Simulation summary

ordered PbZnSe0.5S0.5Te (#6) by DFT-r2SCAN => mean electron effective mass 0.23 m_e
Ca2SrNSb (#123) by AFQMC => cohesive energy 3.735 eV/atom
ordered ZnS0.5Te0.5 (#156), -1.2% biaxial strain in the (11-20) plane by DFT-r2SCAN => lowest optical phonon at the zone centre (negative if imaginary) 29.45 cm⁻¹
Pd5Mo (#65) by DFT-PBEsol => elastic Debye temperature 377.1 K
VCo3S4 (P-43m) by PET-OMat-S (machine-learned potential) (remark: without LO-TO splitting) => highest zone-center phonon frequency 451 cm-1
ordered HgTeSe1.5S0.5 (#8) by r²SCAN+D3(BJ) => lowest optical phonon at the zone centre (negative if imaginary) -44.85 cm⁻¹
Zn3Se2Te (#156) by Stillinger-Weber (force field) => volume 24.7 Å³/atom
NiFeP (#189) by DFT-r2SCAN => lowest optical phonon at the zone centre (negative if imaginary) 121.0 cm⁻¹
B1 ZnSe, +3% biaxial strain in the (001) plane, other dimensions held by DFT-PBEsol (remark: without LO-TO splitting) => highest zone-center phonon frequency 91 cm-1; vs experiment: unstrained ZnSe (zincblende, F-43m): highest zone-centre phonon 207 cm⁻¹ (Raman scattering)
ordered Ga2.5Al0.5As2N (#156) by revTPSS (remark: doubtful: it includes the strain energy of another functional's geometry) => formation energy -0.14 eV/atom
NaPSe2 (R-3m), on the lattice of NaAsSe2 by rMGGAC => calculated smallest direct gap 1.494 eV
BaMn2Sb2 (I4/mmm), +2% uniaxial strain along [100] by MACE-MPA-0 (machine-learned potential) (remark: not the ground state; without LO-TO splitting) => highest zone-center phonon frequency 167 cm-1
In2Y2S (#166), -1% biaxial strain in the (0001) plane by HSE12s+SOC => density of states within about 0.2 eV of the Fermi level 0.491 states/eV per atom, energy relative to the unstrained cell 1.503 meV/atom, mean in-plane stress, positive in tension -0.935 GPa
B2 InRh, +1.6% biaxial strain in the (110) plane by PET-OMat-S (machine-learned potential) => volume 17.2 Å³/atom; vs experiment: unstrained InRh (Pm-3m): volume 16.32 Å³/atom (diffraction)
ordered RbMg0.5Cd0.5F3 (#225), +0.75% biaxial strain in the (001) plane by DFT-PBEsol => lowest optical phonon at the zone centre (negative if imaginary) 67.61 cm⁻¹, mean electronic relative permittivity 2.343, long-wavelength refractive index (mean over directions) 1.530, birefringence (extraordinary less ordinary index) -0.001
LiRbGeF6 (#149), on the lattice of CsLiGeF6 by HSE06+BSE => binding energy of the lowest direct exciton 3.119 eV, energy of the lowest bright exciton 6.141 eV, refractive index at 589 nm with excitons 1.424
SnNi (#194) by PET-OMat-S (machine-learned potential) => highest zone-centre vibration of the computed cell 250.4 cm⁻¹
matlockite-type GdOCl by PBEsol+SOC => largest spin moment on one atom 6.720 μB, largest orbital moment on one atom, in size 0.017 μB
SnMgLi2Se4 (#82) by DFT-r2SCAN => lowest optical phonon at the zone centre (negative if imaginary) 70.27 cm⁻¹, mean electronic relative permittivity 4.847, long-wavelength refractive index (mean over directions) 2.202, birefringence (extraordinary less ordinary index) 0.068
SnHgAg2S4 (#121) by DFT-PBEsol => lowest optical phonon at the zone centre (negative if imaginary) 27.11 cm⁻¹
TaScMg (#156) by revTPSS => density of states within about 0.2 eV of the Fermi level 0.597 states/eV per atom, mean Fermi velocity 2.912 10⁵ m/s
ordered LaCoGe0.5Si0.5 (#99) by r²SCAN+rVV10 => net magnetic moment 0.17 μB/atom
InPtMg2Sr (#107) by OFR2 => density of states within about 0.2 eV of the Fermi level 0.524 states/eV per atom
CuAu2InSb2 (P-4m2), on the lattice of AgAu2InSb2 by DFT-HSE06 => calculated band gap 0.00 eV
Hf2ZrS4Te2 (P3m1) by SCAN+rVV10 => formation energy -1.51 eV/atom
WMgO4 (#14) by r²SCAN+rVV10 => formation energy -2.52 eV/atom; vs experiment: WMgO4 (monoclinic, P2/c): formation enthalpy -1515.9 kJ/mol (298.15 K)
Al3NPAs (#44), -1% uniaxial strain along [010] by DFT-r2SCAN => energy relative to the unstrained cell 0.862 meV/atom, uniaxial stress, positive in tension -1.626 GPa
Pt3Fe (#123) by DFT-HSE06 => volume 14.6 Å³/atom; vs experiment: Pt3Fe (Pm-3m): volume 14.42 Å³/atom (diffraction)
Zn2SeCl2 (#164) by rVV10 => volume 21.1 Å³/atom
ordered Sr0.5Ca0.5AuGa (#164) by DFT-HSE06 => calculated band gap 0.00 eV
ZnSr2Ba (#139) by PET-MAD-S 1.6 (machine-learned potential) => transverse speed of sound in a polycrystal 1.636 km/s, elastic Debye temperature 152.8 K
Ir3VY2 (#166) by DFT-r2SCAN => lattice constant a 5.556 Å, lattice constant c 11.93 Å, density 12.58 g/cm³, mean distance to the nearest neighbour 2.683 Å